DFT results

Pb$_{2}$WO$_{5}$ (space group C2/m)
functional: r2SCAN
magnetization M: 0.00 μB per atom

URe$_{2}$B$_{2}$C (space group Immm)
functional: r2SCAN
formation enthalpy: -0.26 eV atom⁻¹

FeOsP8 (space group C2)
functional: r2SCAN
electron density-of-states effective mass: 1.068 m_0
lightest principal electron mass: 0.19 m_0
heaviest principal electron mass: 1.92 m_0
splitting between the lowest and next conduction bands at the conduction band minimum: 1.05 eV
density of states effective mass of holes m$_{dh}$: 0.622 m_0
minimum eigenvalue of the hole effective-mass tensor: 0.435 m_0

Rh$_{2}$UO$_{6}$ (space group P$\bar{3}$1m), temperature: 300
functional: Boltzmann equation in r2SCAN+rVV10
BTE-calculated mean phonon thermal conductivity κ$_{ph}$ at 300 K using the r²SCAN functional: 29.95 W/m-K

2H-MoTe$_{2}$
functional: rev-vdW-DF2
atomic volume: 25.4 Å³ per atom
lab value: volume = 24.96 Å³/atom (diffraction)

Zn2AlSbN4 (space group I-4)
functional: HSE06
computed band gap: 2.39 eV

Bi$_{2}$O$_{2}$BrCl$_{3}$ (space group Cm)
functional: r2SCAN+rVV10
formation enthalpy: -1.13 eV atom⁻¹

SrGa$_{2}$Ge$_{2}$O$_{8}$ (space group P2$_{1}$/c)
functional: DD-r2SCANH with spin-orbit coupling
computed band gap: 7.15 eV

Y$_{2}$HS$_{2}$ (space group P4/nmm)
functional: r2SCAN+rVV10
magnetization M: 0.00 μB per atom

A15 Nb$_{3}$Sb
functional: PBEsol
phonon-limited resistivity along the most conductive direction at 300 K: 64.79 μΩ·cm
resistivity anisotropy ρ$_{max}$/ρ$_{min}$: 1.00
square-wire resistivity ρ (w = 8 nm, T = 300 K): 95.1 μΩ·cm

Li$_{2}$Al$_{5}$F (space group I$\bar{4}$m2)
functional: r2SCAN
magnetization M: 0.00 μB per atom

BaScInBr$_{6}$ (space group P2$_{1}$)
functional: r2SCAN+rVV10
mass per unit volume: 4.45 g/cm3
energy relative to competing phases: 0 meV per atom
atomisation energy per atom: 3.88 eV atom⁻¹

NaNbCl$_{6}$ (space group R3)
functional: r2SCAN+rVV10
mass per unit volume: 2.59 g/cm3
atomisation energy per atom: 3.68 eV atom⁻¹

DyMoB$_{4}$ (space group Pbam)
functional: r2SCAN
remark: 4f moments left out
magnetization M: 0.00 μB per atom

NbNi$_{2}$Si$_{2}$ (space group I4/mmm)
functional: PBE
atomic volume: 13.1 Å³ per atom

Hg(SCN)$_{2}$ (space group C2/m)
functional: r2SCAN+rVV10
magnetization M: 0.00 μB per atom

Li$_{4}$Pd$_{3}$Ag (space group P$\bar{6}$m2)
functional: r2SCAN
mass per unit volume: 6.62 g/cm3
energy relative to competing phases: 18 meV per atom
atomisation energy per atom: 3.02 eV atom⁻¹
D(E$_{F}$): 0.24 per eV per atom

Sr$_{2}$La$_{3}$N$_{3}$H$_{4}$ (space group I4/mmm)
functional: r2SCAN with independent particles and G0W0's gap, at long wavelengths
long-wavelength birefringence in the independent-particle approximation: 0.096
long-wavelength refractive index (IPA): 2.60

BaIr2C (space group P4/mmm)
functional: PBEsol
electron-phonon-coupling-weighted log-average phonon energy: 13.7 meV
clean-limit London penetration depth: 67 nm
clean-limit coherence length: 455 nm
relative spread of the superconducting gap Δ$_{k}$ across the Fermi surface: 91 %
electron–phonon coupling constant times mean square phonon energy: 371 meV²

BaIn2H2 (space group P-3m1)
functional: HSE06 with spin-orbit coupling
signed inversion gap at the HSE06 level (positive if normal, negative if inverted): 0.29 eV
bandgap calculated using HSE06 with SOC: 0.00 eV
HSE06 topological band gap: 0.00 eV

ZnZr(BO$_{3}$)$_{2}$ (space group R$\bar{3}$)
functional: DD-r2SCANH with spin-orbit coupling
lowest direct band-to-band transition energy minus band gap in DD-r2SCANH: 0.02 eV

SrLa$_{4}$Ti$_{4}$O$_{15}$ (space group P3c1)
functional: DD-RSH-CAM with spin-orbit coupling
computed smallest vertical gap relative to the band gap E$_{g}$, both from DD-RSH-CAM: 0.03 eV

BaCdSbH (space group P3m1)
functional: r2SCAN
atomic volume: 26.1 Å³ per atom

IrCuBe$_{2}$ (space group Fm$\bar{3}$m)
functional: phonons alone in PBEsol, at 300 K
electron MFP at 300 K: 14.7 nm